formula & space group & system & functional & remark & atomic volume [A^3/atom] & experiment \\
\hline
Au₂P₂Se₃O & Cm, #8 & - & rVV10 & - & 22.9 & - \\
strontium selenate & I4₁/a, #88 & (001) biaxial strain, ε = -2.25% & DFT-r2SCAN & - & 13.6 & unstrained SrSeO4 (P21/c): volume 14.52 Å³/atom (diffraction) \\
Zr₂TiNbGe₂ & P4̄m2, #115 & - & DFT-PBEsol & - & 17.9 & - \\
Cd3IrAu2 & P4/mmm & - & MACE-MPA-0 (machine-learned potential) & doubtful: it relaxed to a cell whose proportions differ from the given one's by over 8% & 18.5 & - \\
TiNiCu₂ & P4/nmm, #129 & - & MACE-MPA-0 (machine-learned potential) & - & 12.9 & - \\
chalcopyrite AgAlS2 & I-42d & at 1.5 GPa & r2SCAN+D3(BJ) & - & 20.5 & AgAlS2 (I-42d) at ambient pressure: volume 20.80 Å³/atom (diffraction) \\
Sc4NO3 & Pm-3m & - & HSE12s+SOC & - & 10.9 & - \\
Mg₂PdH₄ & I4/mmm, #139 & - & SCAN & - & 8.9 & - \\
RbCdYF6 & P312 & - & SevenNet-0 (machine-learned potential) & - & 21.3 & - \\
AgCu₂Al₃ & P3̄m1, #164 & - & PET-MAD-S 1.6 (machine-learned potential) & - & 14.2 & - \\
TiRu7 & P-6m2 & - & DFT-r2SCAN & - & 13.8 & - \\
K₃OBr & P4/mbm, #127 & - & PET-OMAD-S+D3(BJ) (machine-learned potential) & - & 25.8 & - \\
Sc4In3N7 & R3m & -1.5% uniaxial strain along [0001] & BEEF-vdW & - & 12.1 & - \\
In₂GaAl₂N₅ & I4̄m2, #119 & - & TM & - & 12.5 & - \\
SrCuGa & P4/nmm, #129 & - & DFT-HSE06 & - & 24.2 & - \\
TaTiNb₄Si₄ & P4/m, #83 & - & MS1 & - & 15.6 & - \\